DFT results

Within r²SCAN, the (101) surface of HfCuGe2 (P4/nmm) (6.9 Å film) is found to have a calculated bandgap of 0.00 eV. In the lab, bulk HfCuGe2 (P4/nmm) shows a band gap of 0 eV (a metal, no gap).
Within HSE06, HgSb2SeSCl2 (Cm) (remark: doubtful: it relaxed to a cell whose proportions differ from the given one's by over 8%) is found to have a calculated bandgap of 1.78 eV.
Within rev-vdW-DF2, ordered Zr<sub>0.75</sub>Ti<sub>0.25</sub>Te<sub>2</sub> (R-3m, no. 166) is found to have a calculated bandgap of 0.00 eV.
The (100) facet of Tl₂HgSnTe₄ (I4̄2m) (d_slab = 4.2 Å) was studied in HISS+SOC, where its calculated bandgap equals 0.92 eV.